Computed values

* Ta3MoGa2C2 (P3m1): PET-MAD-S 1.6 (machine-learned potential) average volume per atom 14 Å^3/atom
* Mn4CoNiAl2 (#115): DFT (PBEsol) (remark: doubtful) average volume per atom 11 Å^3/atom
* WGeAs (#12): PET-MAD-S 1.6 (machine-learned potential) average volume per atom 17 Å^3/atom
* AgPd7Al (#44): DFT (r2SCAN) average volume per atom 15 Å^3/atom
* Cu4MnTe3Se (#8): DFT (r2SCAN) average volume per atom 22 Å^3/atom
* Hg2Zn3SeTe4 (#160): hybrid DFT (HSE06) average volume per atom 30 Å^3/atom
* Li2SnS3 (#36): MACE-MPA-0+D3(BJ) (machine-learned potential) average volume per atom 21 Å^3/atom; vs experiment: Li2SnS3 (C2/c): volume = 18.06 Å³/atom (296 K, diffraction)
* ScGaAl (#62): DFT (r2SCAN) average volume per atom 18 Å^3/atom